First-principles data

Compound	Space group	System	Functional	Remark	Result	experimental value
trigonal TaVSi	P3m1	-	PET-MAD-S 1.6 (machine-learned potential)	-	modulus of rigidity (Hill average) 34.36 GPa; VRH-averaged elastic modulus E 96.44 GPa; C11 212.5 GPa; C12 125.3 GPa; C13 151.2 GPa; C33 224.2 GPa	-
cubic CuIr3	Pm-3m	-	PET-OMAD-S (machine-learned potential)	-	formation energy 0.20 eV atom⁻¹	-
cubic zinc monoxide (ZnO)	F-43m	-	PET-OMAD-S (machine-learned potential)	-	Debye temperature ΘD from the average sound velocity 382.7 K	ZnO (P63mc): Debye temperature = 416 K
tetragonal Ca2ZnN2	I4/mmm	at 8 GPa	DFT-PBEsol	-	calculated Eg^dir 1.089 eV	Ca2ZnN2 (crystalline Ca2ZnN2, I4/mmm) at ambient pressure: smallest direct gap = 1.9 eV (powder)
tetragonal HfNbN	P4/nmm	-	DFT (r2SCAN)	-	formation energy -1.24 eV atom⁻¹	-
NbTaC2	P4/nmm	-	PET-OMAD-S (machine-learned potential)	-	formation energy -0.66 eV atom⁻¹	-
hexagonal niobium diboride	-	+1% uniaxial strain along [11-20]	PET-MAD-S 1.6 (machine-learned potential)	-	elastic strain energy 1.009 meV/atom; applied uniaxial stress (σ > 0 for tension) 3.519 GPa	-
cubic K2NaInF6	Fm-3m	-	DFT-PBEsol	-	modulus of rigidity (Hill average) 22.73 GPa; VRH-averaged elastic modulus E 57.92 GPa; C11 89.40 GPa; C12 19.36 GPa; C44 16.90 GPa	-
cubic zinc monoselenide	-	at 4 GPa	HSE06@PBE	-	calculated Eg^dir 2.661 eV	ZnSe (cubic, F-43m) at ambient pressure: band gap = 2.8 eV
TiAgCuRu	P4mm	-	DFT-PBEsol	-	crystallographic density Dx 9.315 g/cm³; nearest-neighbor distance averaged over all atoms 2.574 Å; unit cell dimension a 3.150 Å; lattice constant c 5.755 Å; ⟨d⟩ from the Ru site to its 12 NNs 2.738 Å	-
cubic dipotassium monosulfide (K2S)	Fm-3m	at 4 GPa	DFT-PBEsol	-	bulk modulus 37 GPa	-
γ-MoC	P-6m2	at 5 GPa	DFT (r2SCAN)	-	calculated VBM–CBM gap 0.00 eV	MoC (phase not stated) at ambient pressure: band gap = 0 eV (a metal, no gap)
tetragonal TaSiC2	P-4m2	-	DFT-PBEsol	-	density of states within about 0.2 eV of the Fermi energy 0.506 states/eV per atom; average electron speed at the Fermi level 4.176 10⁵ m/s; modulus of rigidity (Hill average) 58.08 GPa; VRH-averaged elastic modulus E 159.2 GPa; C11 362.3 GPa; C12 95.34 GPa	-
hexagonal LaAuGe	P63mc	+1.5% biaxial strain in the (0001) plane	DFT-PBEsol	doubtful	density of states within about 0.2 eV of the Fermi energy 0.109 states/eV per atom	-
cubic aluminium antimonide	-	+1.5% biaxial strain in the (001) plane, other dimensions held	DFT-PBEsol	-	elastic strain energy 4.588 meV/atom; average in-plane normal stress (+ tensile, − compressive) 1.704 GPa	-
HfTi2N3	P-3m1	-	SevenNet-0 (machine-learned potential)	-	bulk modulus 278 GPa	-